Computed values

We ran LDA on In₂NiCu₄Ag (Pm) and found that its volume is 13.8 Å³ per atom.

When Pd₂BaSb₂ (I4/mmm) (uniaxial [100] strain of +3.6%) is calculated with r2SCAN, the volume is 25.4 Å³ per atom.

When Ga₅Mn₂ (P4/mbm) is calculated with r2SCAN, the volume is 14.9 Å³ per atom. In experiments on it, the volume is 15.19 Å³/atom (293 K, diffraction).

We ran MACE-MPA-0 (machine-learned potential) on InMn₅ (Cmmm) and found that its volume is 13.1 Å³ per atom.

We ran PBEsol on AlGa₇N₈ (Cm) (P = 2 GPa) and found that its volume is 11.1 Å³ per atom.

We ran HSE06 on zinc(II) selenide (P4₂/mnm) (ε_biax = +0.75% in the (100) plane) and found that its volume is 24.5 Å³ per atom. Experimentally, unstrained ZnSe (F-43m) has a volume of 22.55 Å³/atom (diffraction).

We ran MACE-MPA-0 (machine-learned potential) on NiCo₅Rh₄ (P-6m2) and found that its volume is 12.6 Å³ per atom.

When In4NP2As (P3m1) is calculated with SCAN, the volume is 23.5 Å³ per atom.

We ran PBEsol on AlIn₃P₄ (R-3m) and found that its volume is 19.2 Å³ per atom.

When Pd₄Ru₃Fe₈Mn (P4mm) is calculated with MACE-MPA-0 (machine-learned potential), the volume is 13.3 Å³ per atom.

When Sn₃TaSSe₇ (P3m1) is calculated with SCAN+rVV10, the volume is 24.9 Å³ per atom.

We ran PET-MAD-S 1.6 (machine-learned potential) on CuAgF₆ (P312) and found that its volume is 12.1 Å³ per atom.

We ran r2SCAN on Al₂Cu₂AgNi₃ (R3m) and found that its volume is 12.3 Å³ per atom.

When TaLaN₂O (Fmmm) is calculated with PBEsol, the volume is 12.9 Å³ per atom.

When AuNa₄H₃ (Fmmm) is calculated with SevenNet-0 (machine-learned potential), the volume is 18.0 Å³ per atom.

We ran PET-OMat-S (machine-learned potential) on Al₄Ru₂TaTi (P4mm) and found that its volume is 15.9 Å³ per atom.

We ran r2SCAN on Pb2Ti4O9F2 (C2/m) (+1% biaxial strain in the (010) plane) and found that its volume is 12.6 Å³ per atom.

We ran PBEsol on Cu2CdSnSe4 (Pmm2) and found that its volume is 24.2 Å³ per atom. Measurements on Cu2CdSnSe4 (I-42m) find a volume of 24.26 Å³/atom (diffraction).

When neptunium diantimonide (P4/nmm) is calculated with PET-OMat-S (machine-learned potential) (remark: not the ground state), the volume is 26.9 Å³ per atom.

When InCu₄La (Cmmm) is calculated with PET-OMat-S (machine-learned potential), the volume is 17.8 Å³ per atom.

We ran MACE-MPA-0 (machine-learned potential) on Ti2MoRh (Fm-3m) and found that its volume is 15.1 Å³ per atom.

When SnZrPb₂O₆ (Pm) (ε_biax = -0.75% in the (001) plane) is calculated with PBEsol, the volume is 14.0 Å³ per atom.

When TlIn₂RbSe₄ (P-6m2) is calculated with rSCAN, the volume is 28.0 Å³ per atom.

When Nb₃HfC₃Si (R3m) is calculated with MACE-MPA-0 (machine-learned potential), the volume is 13.1 Å³ per atom.